DFT results

crystal & space group & system & method & remark & result & experimental value \\
\hline
Sr3Ga & P4/mmm & - & DFT (r2SCAN) & - & elastic constant C33 26.29 GPa; elastic constant C44 12.46 GPa; Poisson's ratio (Hill average) 0.231; longitudinal speed of sound in a polycrystal 3.252 km/s; transverse speed of sound in a polycrystal 1.923 km/s; elastic Debye temperature 182.7 K & - \\
SmAgPb & P6$_3$mc & - & DFT (PBEsol) & - & lattice constant a 4.888 Å; lattice constant c 7.385 Å; density 10.11 g/cm³; mean distance to the nearest neighbour 2.982 Å; shortest distance from Pb to its first shell of neighbours 2.861 Å; longest distance from Pb to its first shell of neighbours 3.476 Å & - \\
Ca$_2$TiSnO$_6$ & Fm-3m & fixed Pb$_2$TiSnO$_6$ cell & PBEsol+U & - & calculated smallest direct gap 3.244 eV & - \\
Be2SnPbAs4 & I-4 & at 3 GPa & DFT (r2SCAN) & - & volume 22 Å³/atom & - \\
ZrMo6P4 & P-6m2 & - & SevenNet-0 (machine-learned potential) & - & shear modulus (Hill average) 41.51 GPa; Young's modulus (Hill average) 117.3 GPa; elastic constant C11 313.8 GPa; elastic constant C12 246.8 GPa; elastic constant C13 182.9 GPa; elastic constant C33 231.3 GPa & - \\
As$_2$Sb$_2$Se$_3$Te$_3$ & Imm2 & - & DFT (PBEsol) & - & volume 26 Å³/atom & - \\
IrCu3Al3 & R3m & - & DFT (LDA) & - & density of states within about 0.2 eV of the Fermi level 0.372 states/eV per atom & - \\
Li$_2$CaGeSe$_4$ & I-42m & fixed Li$_2$PbGeSe$_4$ cell & hybrid DFT (HSE06) & - & calculated band gap 2.2 eV & - \\
SnSeTe & P3m1 & - & DFT (LDA) & - & density of states within about 0.2 eV of the Fermi level 0.560 states/eV per atom; mean Fermi velocity 7.429 10⁵ m/s & - \\
L12 Ni$_3$Sn & - & under uniaxial strain of +2.4% in the [001] direction & MS-B86bl & - & volume 13 Å³/atom & unstrained Ni3Sn (Pm-3m): volume = 13.03 Å³/atom (diffraction) \\
C7H8Se & P21 & - & DD-PBE0 & - & calculated band gap 5.6 eV & - \\
RbKS5 & Cm & - & DFT (PBEsol) & - & calculated band gap 1.3 eV & - \\
YGa$_2$ & I4$_1$/amd & - & DFT (r2SCAN) & - & bulk modulus 84 GPa & - \\
Ti$_5$Fe$_4$Au & P4/mmm & - & optB88-vdW & - & density of states within about 0.2 eV of the Fermi level 0.501 states/eV per atom & - \\
Sr$_2$RhNiSi$_2$ & P-4m2 & - & hybrid DFT (HSE06) & doubtful: it includes the strain energy of another functional's geometry & formation energy -0.7 eV/atom & - \\
RuFe$_2$ZnC & P4/mmm & +3.6% strain along [001], no Poisson relaxation & WC & - & density of states within about 0.2 eV of the Fermi level 0.633 states/eV per atom; spin polarisation near the Fermi level -62.66 %; largest spin moment on one atom 1.793 μB; energy relative to the unstrained cell 20.35 meV/atom; uniaxial stress, positive in tension 15.79 GPa & - \\
HfPtNi4 & F-43m & - & DFT (r2SCAN) & doubtful: it includes the strain energy of another functional's geometry & formation energy -0.5 eV/atom & - \\
Cr3Se4 & R-3 & on the lattice of Mo3Se4 & PBEsol+DMFT & - & largest lasting moment of a d shell in the paramagnet 0.413 μB; largest instantaneous moment of a d shell 2.007 μB & - \\
ScCl3 & Pmmn & - & r²SCAN+D3(BJ) & - & onset of strong absorption (10 per μm) 3.807 eV; reflectance at 589 nm 11.44 %; refractive index at 589 nm 2.022; extinction coefficient at 589 nm 0.000; refractive index at 193 nm 2.056; extinction coefficient at 193 nm 1.524 & - \\
HfZr$_5$N$_5$ & C2/m & - & DFT (LDA) & doubtful: it includes the strain energy of another functional's geometry & formation energy -2.2 eV/atom & - \\
CrO$_2$ & R3m & - & r²SCAN+D3(BJ) & - & density 4.867 g/cm³; mean distance to the nearest neighbour 1.896 Å; lattice constant a 2.608 Å; lattice constant c 14.59 Å; mean distance from the Cr site to its 6 nearest neighbours 1.896 Å & CrO2 (tetragonal, P42/mnm): density = 4.89 g/cm³ (298 K) \\
RbKZnS & F-43m & - & hybrid DFT (HSE06) & - & calculated smallest direct gap 2.606 eV; hole mass (harmonic mean over directions) 0.680 m_e; shear modulus (Hill average) 8.15 GPa; Young's modulus (Hill average) 21.22 GPa; elastic constant C11 27.81 GPa; elastic constant C12 12.82 GPa & - \\
Sc$_4$AuCu$_2$Ga & R-3m & - & MACE-MPA-0 (machine-learned potential) & - & formation energy -0.5 eV/atom & - \\
In$_2$Ga$_3$P$_5$ & Imm2 & under biaxial strain of +1.6% in the (100) plane & hybrid DFT (HSE06) & - & volume 23 Å³/atom & - \\
W3MoN4 & Fmm2 & - & DFT (r2SCAN) & - & density 14.28 g/cm³; mean distance to the nearest neighbour 2.177 Å; lattice constant a 5.723 Å; lattice constant b 11.53 Å; lattice constant c 9.921 Å & - \\
Pd$_7$Cu & Fm-3m & - & SevenNet-0 (machine-learned potential) & - & bulk modulus 165 GPa & - \\
C$_5$H$_{12}$Cl$_2$N$_2$Pd & P2$_1$2$_1$2$_1$ & at 1.5 GPa & r²SCAN+rVV10 & - & longest distance from Cl to its first shell of neighbours 2.792 Å; change in volume -7.398 % & - \\
RhNi$_3$Cu$_4$ & I4/mmm & at 20 GPa & DFT (r2SCAN) & - & magnetic moment 0.2 μB/atom & - \\
In$_5$GaN$_5$As & Cm & under biaxial strain of +2% in the (001) plane & PET-MAD-S 1.6 (machine-learned potential) & - & volume 17 Å³/atom & - \\
MgSc$_2$Fe & P4/mmm & under biaxial strain of -2% in the (001) plane & SevenNet-0 (machine-learned potential) & - & lowest optical phonon at the zone centre (negative if imaginary) 61.73 cm⁻¹ & - \\
HfZr$_2$S$_3$Te$_3$ & Cm & at 1.5 GPa & r²SCAN+D3(BJ) & - & density of states within about 0.2 eV of the Fermi level 0.152 states/eV per atom & - \\
Sr$_2$ZnO$_3$ & P-3m1 & - & DFT (PBEsol) & doubtful & hole mass (harmonic mean over directions) 1.141 m_e & - \\